DFT results

compound	symmetry	method	remark	result
RbCa₂NpBr₈	P2/m	r2SCAN+U	-	Rb 4p orbital occupancy per atom 6.0; centroid of the occupied Rb 4p PDOS (E_VBM = 0) -9.72 eV; Np 6d orbital occupancy per atom 1.7; Np 5f orbital occupancy per atom 4.2; centroid of the occupied Np 5f PDOS (E_VBM = 0) -0.35 eV; Br 4p orbital occupancy per atom 5.6
Mg2In5Bi5	C2/m	r2SCAN+rVV10	-	formation energy per atom -0.04 eV atom⁻¹
SrW₂O₆	C2/m	r2SCAN+U	One compound that might be among its lowest competing phases, W8O21 (from the Materials Project, space group Pbam, with 116 atoms in its primitive cell), went uncalculated, so the energy above the hull may be too low	energy above the hull (EAH) 80 meV/atom
(NH₄)₂C₄N₁₂	C2/m	r2SCAN+rVV10	-	b-axis hole mass m_h,b 21 m₀; hole mass m_h at 3 degrees from [101̄] 21 m₀
Mg₂CuAu₄Sn	R3̄m	r2SCAN	-	N(E_F) with SOC 0.27 per eV per atom
YAg(SeO4)2	R-3	r2SCAN	-	bulk modulus K 38 GPa
BaPt₂GeSb	P2₁/m	r2SCAN	-	Ba 5d PDOS at E_F (states/eV/Ba atom) 0.45; Pt 5d PDOS at E_F (states/eV/Pt atom) 0.30; Ge 4s PDOS at E_F (states/eV/Ge atom) 0.041; Ge 4p PDOS at E_F (states/eV/Ge atom) 0.41; Sb 5s PDOS at E_F (states/eV/Sb atom) 0.028; Sb 5p PDOS at E_F (states/eV/Sb atom) 0.51
Sr₂Pd₆InSb	C2/m	r2SCAN	-	volume 22.7 Å³ per atom